Mg2NiGaO5 in Ima2
functional: PBE+U
formation energy: -2.2 eV/atom

B2 VFe, (001)-plane biaxial strain: -1%
functional: PBEsol
net magnetic moment: 0.4 μB/atom
measured: unstrained VFe (CuZn type, Pm-3m): saturation moment per atom = 0.49 μB (0 K, ordered state)

Ti3ReS8 in P-6m2
functional: WC
largest spin moment on one atom: 0.001 μB

N5 Nb3 Zr2 in R-3m
functional: PET-MAD-S 1.6 (machine-learned potential)
bulk modulus: 232 GPa

HfNbV2O8 in C2/m
functional: MACE-MPA-0 (machine-learned potential)
remark: without LO-TO splitting
highest zone-center phonon frequency: 670 cm-1

LiNbO3-type MnSnO3, (0001)-plane biaxial strain: +1%
functional: rigid-ion Morse (force field)
volume: 12 Å³/atom
measured: unstrained MnSnO3 (R-3): volume = 12.02 Å³/atom (diffraction)

Fe1 Mn1 Ni3 Pd3 in P-4m2, +1% [110] uniaxial strain
functional: PBEsol
net magnetic moment: 1.2 μB/atom

Sn5GeC4 in Imm2
functional: PBE
volume: 19 Å³/atom

TaReS4 in P-6m2
functional: rVV10
formation energy: -0.8 eV/atom

Zn4TeSe3 in R3m
functional: MACE-MPA-0+D3(BJ) (machine-learned potential)
remark: without LO-TO splitting
highest zone-center phonon frequency: 237 cm-1

zinc-blende InN
functional: LDA
volume: 15 Å³/atom
measured: InN (P63mc): volume = 15.39 Å³/atom (diffraction)

C1 N1 Ti2 in P4/mmm, -1.6% [100] uniaxial strain
functional: PBEsol
volume: 9 Å³/atom

Mo7 N8 W1 in Cm, (010)-plane biaxial strain: -1.5%
functional: PBE
volume: 10 Å³/atom

As2 B1 Sb1 in P3m1
functional: rev-vdW-DF2
density of states within about 0.4 eV of the Fermi level: 0.290 states/eV per atom

Hf1 S4 V1 in P-4m2
functional: PBEsol
density of states within about 0.2 eV of the Fermi level: 0.524 states/eV per atom
spin polarisation near the Fermi level: 88.88 %
largest spin moment on one atom: 1.266 μB

Ga1 In3 Se3 Te1 in Cm, -1% [001] uniaxial strain
functional: PBE+D3(BJ)
longest distance from Ga to its first shell of neighbours: 2.659 Å
mean transverse strain: 0.290 %

O6 Pb2 Sn1 Ti1 in P4mm
functional: PBE
bulk modulus: 71 GPa

Al1 Cu2 Ga1 O4 in P-3m1, (0001)-plane biaxial strain: -1%
functional: LDA
mean electron effective mass: 0.53 m_e

Eu2 Li1 Sn7 in P-4m2
functional: PBE+U
volume: 30 Å³/atom

hcp Ag in P63/mmc, (0001)-plane biaxial strain: -0.75%
functional: PBE
strain normal to the (0001) plane: 0.640 %

Al3 In1 O8 Zn2 in R-3m, under an applied pressure of 4 GPa
functional: r2SCAN
change in volume: -2.008 %

monoclinic InGaO3 in C2/m, +1.6% biaxial strain in the (001) plane
functional: PBEsol
longest distance from In to its first shell of neighbours: 2.276 Å
strain normal to the (001) plane: -1.060 %

Mo3 Re1 S8 in P-6m2
functional: rev-vdW-DF2
remark: doubtful: it includes the strain energy of another functional's geometry
formation energy: -0.9 eV/atom

SrCdAsBr in Pmm2, on the lattice of SrCdAsI
functional: PBEsol
mean distance to the nearest neighbour: 2.763 Å
mean distance from the Br site to its 4 nearest neighbours: 3.207 Å

CuAu-type InGaP2
functional: PBEsol
transverse speed of sound in a polycrystal: 2.992 km/s
elastic Debye temperature: 350.5 K

Sc2 Se1 Te2, nanosheet
functional: revPBE
ionization energy: 5.3 eV

C8 Si7 Zr1 in P3m1
functional: LDA
hole mass (harmonic mean over directions): 0.926 m_e

bcc Al
functional: PET-OMat-S (machine-learned potential)
remark: doubtful: the cell is unstable against strain in DFT
elastic constant C11: 18.95 GPa
elastic constant C12: 89.48 GPa
elastic constant C44: 24.45 GPa

Al2 Ir1 in I4/mcm, with the lattice vectors of IrCo2
functional: revPBE
calculated band gap: 0.0 eV

TlI, sheet, +3% biaxial strain in its plane
functional: PBE0@PBE
ionization energy: 6.4 eV

Hg3 S1 Te2 in P3m1
functional: MS2
remark: doubtful: it includes the strain energy of another functional's geometry
formation energy: -0.2 eV/atom

Ga6AlAs7 in R3m
functional: PBEsol
calculated band gap: 0.5 eV